First-principles data

[DFT-r2SCAN] silicon carbide (P4_2/mnm, no. 136), +1.6% biaxial strain in the (001) plane: ε⊥ (normal to the (001) plane) = -0.442 %
[DFT-r2SCAN] ordered Sc0.25In0.5Al0.25N (R-3m, no. 166), at 2 GPa: theoretical energy band gap = 2.20 eV
[DFT-PBEsol] L10 NiMn (remark: doubtful: it relaxed to a cell whose proportions differ from the given one's by over 8%): density of states within about 0.4 eV of the Fermi energy = 1.069 states/eV per atom, highest Gamma-point phonon wavenumber of the calculated cell = 279.9 cm⁻¹, maximum atom-resolved spin moment = 2.714 Bohr magnetons
[DFT-PBEsol] Sc2GeN (P6_3/mmc, no. 194): elastic modulus C33 = 256.6 GPa, elastic modulus C44 = 94.41 GPa, Hill-averaged Poisson ratio = 0.220, polycrystalline longitudinal sound velocity = 7.158 km s⁻¹, vt (polycrystal) = 4.291 km s⁻¹, elastic Debye temperature θD = 573.3 K
[DFT-r2SCAN] MoNb2Ta (Immm, no. 71): resistivity ρ at 300 K = 14.0 μΩ cm
[EAM (force field)] Ni5Ta (F-43m, no. 216): mean atomic volume = 11.9 Å³/atom
[DFT-PBEsol] ordered Mg2Ta0.5Nb0.5N3 (C2, no. 5): polycrystalline longitudinal sound velocity = 6.933 km s⁻¹, vt (polycrystal) = 3.731 km s⁻¹, elastic Debye temperature θD = 538.8 K
[rev-vdW-DF2] HgPt3Al8 (Pm-3m): min. optical phonon freq. at Γ (imag. as negative) = 87.01 cm⁻¹
[DFT-HSE06] AgIn3As2S2 (P-4m2), at 4.5 GPa: a = 4.139 Å, lattice parameter c = 11.62 Å, crystallographic density Dx = 5.556 g/cm³, avg. NN distance rNN = 2.514 Å, shortest In–neighbor distance in the first coordination shell = 2.477 Å, longest In–neighbour distance in the first coordination sphere = 2.571 Å
[PET-OMat-S (machine-learned potential)] MnCr3Hf2 (R-3m, no. 166), +1.2% uniaxial strain along [11-20]: mean atomic volume = 14.7 Å³/atom
[DFT-PBEsol] Zn4Mg3S5Se2 (R3m, no. 160): theoretical smallest valence-to-conduction band gap at the same k-point = 1.748 eV
[DFT-r2SCAN] Ga2Zn2ScSr (P-3m1, no. 164): ΔEf = -0.55 eV atom⁻¹
[optB88-vdW] ordered Zn0.5Cd0.5S0.25Se0.5Te0.25 (Cm, no. 8) (remark: doubtful: it includes the strain energy of another functional's geometry): ΔEf = -0.61 eV atom⁻¹
[DFT-r2SCAN] MoHfSe4 (C2/m, no. 12) (remark: doubtful: it includes the strain energy of another functional's geometry): ΔEf = -0.97 eV atom⁻¹
[DFT-r2SCAN] AlSiAs (Cm, no. 8): ε(0) = 10.9
[rVV10] Y3H3I2ClBr3 (Cm, no. 8): min. optical phonon freq. at Γ (imag. as negative) = 80.92 cm⁻¹
[HSE06+D3] GaCl2I (P-1, no. 2), at 1 GPa: min. optical phonon freq. at Γ (imag. as negative) = 38.48 cm⁻¹
[DFT-r2SCAN] GeTiO4 (Cc, no. 9), +2% biaxial strain in the (100) plane (remark: doubtful: the cells may differ in a second way, such as a distortion that only some of them made, so their differences needn't come from the stated change; without LO-TO splitting): highest Γ-point phonon frequency = 1020 cm⁻¹
[DFT-r2SCAN] In2Mg6N (Fm-3m, no. 225) (remark: without LO-TO splitting): highest Γ-point phonon frequency = 441 cm⁻¹
[PBE0] monoclinic Cu2SiS3: theoretical energy band gap = 3.23 eV [measured: band gap = 2.56 eV (powder)]
[PET-OMat-S (machine-learned potential)] ordered Mg0.4Cd0.2Zn0.4Se (R3m, no. 160): min. optical phonon freq. at Γ (imag. as negative) = 26.29 cm⁻¹
[DFT-HSE06] Zn4V3 (P6/mmm, no. 191): min. optical phonon freq. at Γ (imag. as negative) = 93.42 cm⁻¹
[DFT-HSE06] ordered Al0.75Ga0.25P0.5As0.5 (Pmm2, no. 25): theoretical smallest valence-to-conduction band gap at the same k-point = 2.139 eV
[HSE06+D3] ScBr2Cl (C2/m, no. 12): crystallographic density Dx = 3.243 g/cm³, avg. NN distance rNN = 2.571 Å, a = 6.712 Å, lattice constant b = 11.31 Å, lattice parameter c = 6.826 Å, ∠(a, c) of the conventional cell = 108.3 deg
[DFT-r2SCAN] Al4CdP4Te (R3m, no. 160): a = 3.963 Å, lattice parameter c = 50.27 Å, crystallographic density Dx = 3.439 g/cm³, avg. NN distance rNN = 2.421 Å, shortest P–neighbor distance in the first coordination shell = 2.385 Å, longest P–neighbour distance in the first coordination sphere = 2.485 Å
[PET-OMAD-S (machine-learned potential)] ordered Ga0.2Al0.8P (I-4m2, no. 119) (remark: without LO-TO splitting): highest Γ-point phonon frequency = 472 cm⁻¹
[PET-MAD-S 1.6 (machine-learned potential)] Cu2InScO4 (P-6m2, no. 187), 2 + 2 superlattice: mean atomic volume = 13.2 Å³/atom
[MACE-MPA-0 (machine-learned potential)] YGeS (P4/nmm): bulk modulus = 68 GPa
[DFT-PBEsol] gadolinium vanadate (P4/nbm, no. 125) (remark: without LO-TO splitting): highest Γ-point phonon frequency = 800 cm⁻¹ [measured: GdVO4 (I41/a): highest zone-centre phonon = 830 cm⁻¹ (Raman)]
[DFT-PBEsol] ordered Sr0.5Ca0.5O2 (C2, no. 5), -3% biaxial strain in the (001) plane: strain energy per atom = 12.46 meV/atom, average in-plane normal stress (+ tensile, − compressive) = -4.745 GPa
[PET-OMAD-S (machine-learned potential)] PbScMg2 (P4/mmm, no. 123): elastic modulus C44 = 38.38 GPa, Hill-averaged Poisson ratio = 0.213, polycrystalline longitudinal sound velocity = 3.926 km s⁻¹, vt (polycrystal) = 2.370 km s⁻¹, elastic Debye temperature θD = 277.9 K
[r2SCAN+rVV10] Sn3WS3Se5 (P3m1, no. 156) (remark: without LO-TO splitting): highest Γ-point phonon frequency = 341 cm⁻¹